Calculated properties

| Formula | Symmetry | System | Functional | Result | lab value |
|---|---|---|---|---|---|
| CsHg2Br5 | I4/mcm | - | r2SCAN+rVV10 | net magnetic moment μ 0.00 μB per atom | - |
| DyMn6Al6 | Imm2, #44 | - | DFT-r2SCAN | V/N 15.6 Å3/atom | - |
| AgSbP2S6 | P-31c, #163 | - | PBEsol, on the structure from r2SCAN+rVV10, of the electrons alone | refractive index n (PBEsol) 2.891; birefringence at the GGA-PBEsol level 0.806 | - |
| U2ONS2 | P-4m2, #115 | compare: mixture | RPBE against the same mixture | RPBE reaction energy for formation from the competing phases 14 meV per atom | - |
| KSr2Ta3O10 | P4/mmm, #123 | - | DFT-HSE06 | V/N 14.7 Å3/atom | - |
| HfRuSb | F-43m | - | DFT-PBE | formation energy per atom -0.50 eV atom⁻¹ | - |
| BaCu4As2 | R-3m, #166 | - | DFT-r2SCAN | V/N 17.9 Å3/atom | volume 18.09 Å³/atom (diffraction) |
| Cs2AuInI6 | I4/mmm, #139 | - | r2SCAN+rVV10 | crystal density 5.28 g/cc; formation energy ΔE_cp relative to the most competing phases 63 meV per atom; cohesive energy (E_coh) 2.60 eV atom⁻¹ | - |